Computed values

Within HLE17, the (11-20) surface of K2CuCoH6 [P-3m1] (8.3 Å film) is found to have an ionization energy of 4.60 eV.
the scandium aluminate perovskite (100) surface [Pnma] (film thickness 10.4 Å) was studied in LDA, where its ionization energy equals 6.80 eV.
The (010) surface of Cs2PdSb2 [Cmcm] (22.6 Å film) was studied in HLE17, where its ionization energy equals 2.87 eV.
the RbBa₂TaO₅ (100) surface [Immm] (film thickness 8.1 Å) was studied in HSE06, where its ionization energy equals 4.27 eV.
Within HSE12s, the (010) surface of Cs6AlSb3 [P21/m] (9.7 Å film) is found to have an ionization energy of 2.19 eV.
the Sr₂SbBr (101) surface [I4₁/amd] (film thickness 11.6 Å) was studied in WC, where its ionization energy equals 3.09 eV.
Within HSE06, a (010) film of Cd₄ZnS₅ (~10 Å thick ({110} of the parent cubic lattice), outermost S replaced by Se) is found to have an ionization energy of 6.21 eV.
the YAlCO (112̄0) surface [P6₃mc] (film thickness 3.4 Å) was studied in BEEF-vdW, where its ionization energy equals 3.83 eV.
Within HSE06, a neutral selenium vacancy (V_Se) (next to 1 Pt and 2 Sn) in a sheet of Sn₂PtS₄Se₂ (27 atoms per supercell) (remark: doubtful) is found to have an ionization energy of 6.41 eV.
Within HSEsol, the (11-20) surface of MgPbSnSe3 [P3m1] (4.1 Å film) is found to have an ionization energy of 5.54 eV.
Within HSE06, the (010) surface of SrTiO3 [P21/m] (5.8 Å film) is found to have an ionization energy of 6.10 eV. Experiment gives SrTiO3 (cubic perovskite, Pm-3m) an ionisation energy of 7.5 eV ((001) face, photoelectron spectroscopy).
the Ba₂AuP (112̄0) surface [R3̄m] (film thickness 4.6 Å) was studied in PBEsol, where its ionization energy equals 3.24 eV.
Within HSE06, a (100) film of EuZnSbF (about 8 Å thick) is found to have an ionization energy of 3.40 eV.
A (110) film of Sr₂AuBi (≈8 Å thick, Bi → As substitution at the outermost Bi sites) was studied in LDA, where its ionization energy equals 3.20 eV.
The (010) surface of AgBi2S3F [P21/m] (7.9 Å film) was studied in PBEsol, where its ionization energy equals 5.27 eV.
Within PBEsol, the cubic calcium fluoride (311) surface (film thickness 21.2 Å) is found to have an ionization energy of 7.36 eV. In experiments on CaF2 (Fm-3m), the ionisation energy is 11.96 eV (printed as work function, counted from valence band top).
Within r2SCAN+rVV10, a sheet of MnNi₂S₆ [C2/m] (1L nanosheet) is found to have an ionization energy of 5.92 eV.
A sheet of Sb₂SeTe₂ [C2/m] (layer count 2) was studied in r2SCAN+D3(BJ), where its ionization energy equals 5.00 eV.
A sheet of Sb₂SSeI₂ [Pm] (layer count 2) was studied in r2SCAN+D3(BJ) (remark: doubtful), where its ionization energy equals 5.69 eV.
Within HSE06, the AgZnInSe₃ (010) surface [Cm] (film thickness 8.3 Å) is found to have an ionization energy of 6.16 eV.
the Mg₂Cd₂HgS₅ (010) surface [Cm] (film thickness 8.2 Å) was studied in rSCAN, where its ionization energy equals 6.45 eV.
the Na₃Tl₂Br₅ (100) surface [C2/m] (film thickness 12.6 Å) was studied in r2SCAN, where its ionization energy equals 6.32 eV.
A (010)-oriented surface of strontium orthogermanate (Sr₂GeO₄) [P2₁/m] (film thickness 14.6 Å) was studied in r2SCAN, where its ionization energy equals 6.05 eV.
Within r2SCAN, the CuPbAsO₄ (010) surface [P1̄] (film thickness 11.4 Å) is found to have an ionization energy of 5.65 eV.
Within MS-PBEl, the Na₂CdSTe (112̄0) surface [P3m1] (film thickness 4.6 Å) is found to have an ionization energy of 4.45 eV.
The (001) surface of Ba2NiN2 [I4/mmm] (12.6 Å film) was studied in r2SCAN, where its ionization energy equals 1.59 eV.
Within vdW-DF-C09, the CaBi₂O₄ (001) surface [C2/m] (film thickness 12.2 Å) is found to have an ionization energy of 5.65 eV.
The (001) surface of BaAgF5 [P-1] (7.6 Å film) was studied in PBEsol, where its ionization energy equals 8.74 eV.
A sheet of Na₂HfI₆ was studied in PBEsol, where its ionization energy equals 6.50 eV.
the RbPtO₆I (112̄0) surface [P312] (film thickness 5.2 Å) was studied in r2SCAN+D3(BJ), where its ionization energy equals 6.20 eV.
the BaAlSnH (112̄0) surface [P3m1] (film thickness 11.4 Å) was studied in HISS, where its ionization energy equals 4.10 eV.
the SrZnF₄ (001) surface [I4₁/a] (film thickness 11.6 Å) was studied in r2SCAN, where its ionization energy equals 8.33 eV.